When Sr3Ga3N5 in P-1 is calculated with HSE06, the calculated lowest direct bandgap is 2.55 eV and the calculated E_g^SOC is 2.55 eV.

We ran r2SCAN+rVV10 on Ag2GaBSe4 in P1 (without spin polarization) and found that its calculated lowest direct bandgap is 1.50 eV.

We ran HSE06 on Cu2ZnGeSe2S2 in Pmn2_1 and found that its calculated lowest direct bandgap is 1.48 eV and its calculated E_g^SOC is 1.47 eV. When Cu2ZnGeSe2S2 (alloy, I-4) is measured, the band gap is 1.69 eV (film, external quantum efficiency edge).

When SrCeO3 in Pnma is calculated with HSE06, the calculated lowest direct bandgap is 4.22 eV.

When ordered In0.75Ga0.25N in Cm is calculated with HSE06, the calculated lowest direct bandgap is 1.06 eV, the density is 6.79 g cm⁻³ and the energy above the lowest-energy combination of other phases is 102 meV atom⁻¹.

When Ag2ZrF7 in Cmcm is calculated with PBE0, the calculated lowest direct bandgap is 3.49 eV, the calculated E_g^SOC is 3.41 eV, the density is 4.72 g cm⁻³ and the energy above the lowest-energy combination of other phases is 69 meV atom⁻¹.

We ran HSE06 on spinel ZnIn2O4 in Fd-3m and found that its calculated lowest direct bandgap is 2.97 eV.

When Hg2BeTe3 in Cmc2_1 is calculated with HSE06, the calculated lowest direct bandgap is 1.19 eV, the calculated E_g^SOC is 0.90 eV, the density is 7.28 g cm⁻³ and the energy above the lowest-energy combination of other phases is 22 meV atom⁻¹.

When Ag2MgSiTe4 in I-42m is calculated with r2SCAN+rVV10, the calculated lowest direct bandgap is 0.99 eV.

We ran HSE06 on alphaII-VO(PO4) and found that its calculated lowest direct bandgap is 3.70 eV.

We ran HSE06+D3 on Ga2Se5 in C2/c and found that its calculated lowest direct bandgap is 2.19 eV, its calculated E_g^SOC is 2.15 eV, its density is 5.34 g cm⁻³ and its energy above the lowest-energy combination of other phases is 22 meV atom⁻¹.

We ran HSE06 on Ag2CdGeS4 in Pmn21 and found that its calculated lowest direct bandgap is 1.75 eV. As measured, Ag2CdGeS4 (Pna21) has an optical gap of 2.32 eV (at an unstated temperature, by diffuse reflectance spectroscopy).

When Na4TiO4 in P-1 is calculated with HSE06, the calculated lowest direct bandgap is 4.98 eV, the density is 2.68 g cm⁻³ and the energy above the lowest-energy combination of other phases is -63 meV atom⁻¹.

When Cu(NH3)2(C2N3)2 in P2_1/c is calculated with HSE06, the calculated lowest direct bandgap is 4.03 eV.

When ZnAu2O4 in I4_1/amd is calculated with r2SCAN+U, the calculated lowest direct bandgap is 1.76 eV.

We ran HSE06+D3 on Sb2OS2 in P-1 and found that its calculated lowest direct bandgap is 1.79 eV, its density is 5.20 g cm⁻³ and its energy above the lowest-energy combination of other phases is -3 meV atom⁻¹. In experiments on it, the density is 4.68 g/cm³ (kermesite).

We ran HSE06 on Bi2In2Se5 in R3m and found that its calculated lowest direct bandgap is 0.77 eV and its calculated E_g^SOC is 0.16 eV.

We ran HSE06 on SrGeSe2 in Pmc21 and found that its calculated lowest direct bandgap is 1.21 eV.

When CaV2O6 in C2/m is calculated with HSE06, the calculated lowest direct bandgap is 4.53 eV.

When Ga4SnSb2Te in I-42m is calculated with HSE06, the calculated lowest direct bandgap is 0.68 eV.

When chalcopyrite MgSiP2 is calculated with HSE06, the calculated lowest direct bandgap is 2.00 eV. Measurements on MgSiP2 (I-42d) find a band gap of 2.34 eV (chalcopyrite, UV-vis-NIR transmittance).

When Ga2Al4O9 in P-3c1 is calculated with r2SCANh, the calculated lowest direct bandgap is 6.67 eV, the density is 4.93 g cm⁻³ and the energy above the lowest-energy combination of other phases is 15 meV atom⁻¹.

When Pb2MgO5 in Cmcm is calculated with HSE06, the calculated lowest direct bandgap is 1.76 eV.

When ZnBeSi2N4 in I-4 is calculated with HSE06, the calculated lowest direct bandgap is 4.97 eV, the density is 4.18 g cm⁻³ and the energy above the lowest-energy combination of other phases is 58 meV atom⁻¹.

When Cu2HgSiSe4 in Pmn21 is calculated with HSE06, the calculated lowest direct bandgap is 1.08 eV, the density is 6.11 g cm⁻³ and the energy above the lowest-energy combination of other phases is -24 meV atom⁻¹. Measurements on it find a density of 6.248 g/cm³ (wurtz-stannite, 300 K, X-ray).

When BaSrLuBiO6 in P2_1 is calculated with HSE06, the calculated lowest direct bandgap is 3.87 eV, the density is 7.82 g cm⁻³ and the energy above the lowest-energy combination of other phases is 11 meV atom⁻¹.

When Cd2Sb2O7 in Fd-3m is calculated with HSE06, the calculated lowest direct bandgap is 2.47 eV, the calculated E_g^SOC is 2.33 eV, the density is 7.08 g cm⁻³ and the energy above the lowest-energy combination of other phases is -47 meV atom⁻¹.

When Hf(SeO4)2 in Pnma is calculated with HSE06, the calculated lowest direct bandgap is 5.22 eV.

We ran HSE06 on BaAu2SiSe4 in I222 and found that its calculated lowest direct bandgap is 1.78 eV.

When Ba2S3 in I4_1md is calculated with HSE06, the calculated lowest direct bandgap is 2.57 eV.

We ran HSE06 on La2W2O9 in P-1 and found that its calculated lowest direct bandgap is 4.63 eV, its calculated E_g^SOC is 4.61 eV, its density is 7.44 g cm⁻³ and its energy above the lowest-energy combination of other phases is -5 meV atom⁻¹.

We ran HSE06 on kesterite Ag2ZnGeS4 in I-4 and found that its calculated lowest direct bandgap is 2.17 eV, its calculated E_g^SOC is 2.16 eV, its density is 4.59 g cm⁻³ and its energy above the lowest-energy combination of other phases is -19 meV atom⁻¹. In experiments on Ag2ZnGeS4 (tetragonal), the density is 4.6799 g/cm³ (calculated from X-ray cell). In experiments on Ag2ZnGeS4 (tetragonal, I-42m), the band gap is 2.5 eV.